First-principles data

ordered W0.5Mo0.5NiIr (space group Pmma, orthorhombic) by r2SCAN -> atomic volume 13 Å3/atom
Li4PbO4 (space group C2) by r2SCAN -> atomic volume 11 Å3/atom; vs experiment: Li4PbO4 (Cmcm): volume = 10.99 Å³/atom (diffraction)
Li5TmMg2Ir2 (space group R-3m, rhombohedral) by PBE -> atomic volume 18 Å3/atom
Ca2PbO4 (space group Pbam, orthorhombic) by r2SCAN -> atomic volume 14 Å3/atom; vs experiment: volume = 13.73 Å³/atom (diffraction)
Nd13Rh4Sb9Te4 (space group R3, rhombohedral), ISPIN = 1 by r2SCAN -> atomic volume 30 Å3/atom
Sr3BiO3Br3 (space group Cm, monoclinic) by HSEsol -> atomic volume 31 Å3/atom
Tl3LuF6 (space group P2_1/c, monoclinic), ISPIN = 1 by PBE -> atomic volume 21 Å3/atom
Co2GeO4 (space group Imma, orthorhombic) by r2SCAN+U -> atomic volume 10 Å3/atom
Li4CrSbO6 (space group C2, monoclinic) by r2SCAN -> atomic volume 9 Å3/atom
LuAsO4 (space group P2/c, monoclinic) by HSE06 -> atomic volume 11 Å3/atom; vs experiment: LuAsO4 (I41/amd): volume = 12.53 Å³/atom (diffraction)
Nb5Pt3B (space group P63/mcm) by PBE -> atomic volume 16 Å3/atom
chalcopyrite CuGaSe2 (space group I-42d, tetragonal) by r2SCAN -> atomic volume 22 Å3/atom; vs experiment: volume = 21.76 Å³/atom (293 K, diffraction)
Sr3Fe2RuO8 (space group P4/mmm, tetragonal) by r2SCAN -> atomic volume 13 Å3/atom
CoBeB (space group P-62m, hexagonal), ISPIN = 1 by r2SCAN -> atomic volume 7 Å3/atom
ZnBe2N2 (space group P-3m1, trigonal) by PBEsol -> atomic volume 8 Å3/atom
Co3O4 (space group P6_3mc, hexagonal) by r2SCAN -> atomic volume 9 Å3/atom; vs experiment: Co3O4 (Fd-3m): volume = 9.43 Å³/atom (301 K, diffraction)
NaCuNb2S4 (space group P3m1, trigonal) by r2SCAN -> atomic volume 17 Å3/atom
CaSiB2O6 (space group P1, triclinic) by HSE06 -> atomic volume 10 Å3/atom
NaAlTiO4 (space group Pm, monoclinic), ISPIN = 1 by r2SCAN -> atomic volume 10 Å3/atom
Mn(CN)2 (space group P-43m, cubic) by r2SCAN -> atomic volume 22 Å3/atom
inverse perovskite Sr3SnO by PBE -> atomic volume 28 Å3/atom
TbThN2F (space group P3m1, trigonal) by r2SCAN -> atomic volume 16 Å3/atom
CsPb (space group Pm-3m) by PBE -> atomic volume 65 Å3/atom
LiTbMgHg4 (space group I-4m2, tetragonal) by r2SCAN -> atomic volume 21 Å3/atom
ordered Ba0.5Ca0.5Te (space group P4/nmm, tetragonal) by r2SCAN+rVV10 -> atomic volume 38 Å3/atom
La2WO6 (space group P-3m1) by PBE -> atomic volume 13 Å3/atom; vs experiment: La2WO6 (Pmn21): volume = 15.04 Å³/atom (298 K, diffraction)
MgMnCl4 (space group R-3m, rhombohedral) by r2SCAN+U+rVV10 -> atomic volume 22 Å3/atom
YCuS2 (space group P2_12_12_1, orthorhombic) by r2SCAN -> atomic volume 20 Å3/atom; vs experiment: YCuS2 (Pnma): volume = 21.06 Å³/atom (diffraction)
Li3NiFe2O6 (space group P-1, triclinic) by r2SCAN+U -> atomic volume 9 Å3/atom
Rb3SbSe4 (space group I-43m, cubic) by r2SCAN+rVV10 -> atomic volume 35 Å3/atom
K3FeO4 (space group P2_12_12_1, orthorhombic) by r2SCAN+U -> atomic volume 17 Å3/atom; vs experiment: K3FeO4 (Pnma): volume = 17.15 Å³/atom (diffraction)
SrOs2B2 (space group I4/mmm, tetragonal) by r2SCAN -> atomic volume 17 Å3/atom